First-principles data

## AgCuHgI4 [P222, No. 16], biaxially strained by +1.6% in the (100) plane
SevenNet-l3i5 (machine-learned potential) results
wavenumber of the lowest-lying optical phonon at the Brillouin zone centre (negative if imaginary): 27.37 cm⁻¹

## CsCl-type CoFe
r2SCAN+rVV10 results
net magnetic moment μ: 2.40 μB per atom
measured: saturation moment per atom 2.4 μB (nearly complete atomic order)

## ordered CoGe0.5Si0.5 [P21, No. 4], -1.2% [001] uniaxial strain
PET-MAD-S 1.6+D3(BJ) (machine-learned potential) results
remark: without LO-TO splitting
highest-frequency Γ mode without LO–TO splitting: 440 cm⁻¹

## cubic PbTiO3 [Pm-3m]
DFT-r2SCAN results
remark: doubtful: it includes the strain energy of another functional's geometry
formation energy from the elements: -2.58 eV/atom
measured: PbTiO3 (P4mm): formation enthalpy -1195 kJ/mol (298 K)

## wurtzite ZnO [P63mc], -0.8% biaxial strain in the (0001) plane
DFT-PBEsol results
remark: without LO-TO splitting
highest-frequency Γ mode without LO–TO splitting: 539 cm⁻¹
measured: ZnO (P63mc): highest zone-centre phonon 552 cm⁻¹ (the silent B1 mode, at 10 K, by inelastic neutron scattering, on a single crystal)

## ordered Mg0.5Zn0.5SiO3 [R3, No. 146]
MACE-MPA-0+D3(BJ) (machine-learned potential) results
formation energy from the elements: -2.68 eV/atom

## matlockite-type lanthanum oxychloride
DFT-HSE06 results
calculated lowest direct bandgap: 5.732 eV

## Ruddlesden-Popper Ba3Zr2S7 [I4/mmm, No. 139]
DFT-PBEsol results
electron effective mass: 0.23 m₀

## CdZn2S2Se [I-4m2, No. 119], uniaxial [100] strain of +2%, laterally clamped
DFT-PBEsol results
remark: doubtful
low-frequency dielectric constant: 10.2

## TaZrN2 [P-6, No. 174]
DFT-PBE results
atomic volume: 12.5 A^3/atom

## GaBP2 [R3m, No. 160]
DFT (LDA) results
wavenumber of the lowest-lying optical phonon at the Brillouin zone centre (negative if imaginary): 127.3 cm⁻¹

## HfSnO4 [P2/c]
HSE06@PBE results
calculated lowest direct bandgap: 5.214 eV